Simulation summary

With HSE06 hybrid DFT, we obtain for orthorhombic Al3B3N5Sb [Amm2] a computed band gap of 0.00 eV.

With PET-MAD-S 1.6 (machine-learned potential), we obtain for Ca2ZnN2 [I4/mmm] a volume of 15.9 Å³ per atom. As measured, it has a volume of 16.26 Å³/atom (diffraction).

Calculations on NbV3In2B [Fd-3m] with DFT (PBE) yield a volume of 15.8 Å³ per atom.

Calculations on hexagonal TlW6O18 [P6mm] with DFT (PBEsol) (remark: doubtful) yield a density of states within about 0.4 eV of the Fermi level of 0.078 states/eV per atom.

Calculations on antiperovskite MgCNi3 (uniaxial strain ∥ [001]: +0.8%) with LAK yield a density of states within about 0.2 eV of the Fermi level of 0.876 states/eV per atom.

Calculations on tetragonal lead tetrafluoride (PbF4) [I4/mmm] (at p = 2 GPa) with PBEsol+D3(BJ) yield a volume of 13.4 Å³ per atom. In experiments on PbF4 (I4/mmm) at ambient pressure, the volume is 14.48 Å³/atom (diffraction).

Calculations on rhombohedral dicalcium nitride (Ca2N) [R-3m] with PBE+D3(BJ) yield a volume of 23.0 Å³ per atom. Experimentally, Ca2N (R-3m) has a volume of 24.02 Å³/atom (298 K, diffraction).

Calculations on trigonal BAlAsSb [P3m1] with revPBE yield a density of states within about 0.2 eV of the Fermi level of 0.224 states/eV per atom and a mean Fermi velocity of 4.524 10⁵ m/s.

Calculations on ScInO3 [Cc] with DFT-LDA (remark: doubtful) yield a hole mass (harmonic mean over directions) of 2.421 m_e.

With DFT (PBE), we obtain for LaLuAl2O6 [I-42m] (at 1.5 GPa) a computed smallest direct gap of 3.881 eV.

With r2SCAN meta-GGA, we obtain for MgZn2S3 [Cc] an energy of formation of -1.20 eV per atom.

Calculations on monoclinic In2Ga2As3Sb [Cm] (-4.5% biaxial strain parallel to (001)) with DFT (PBEsol) yield a volume of 25.5 Å³ per atom.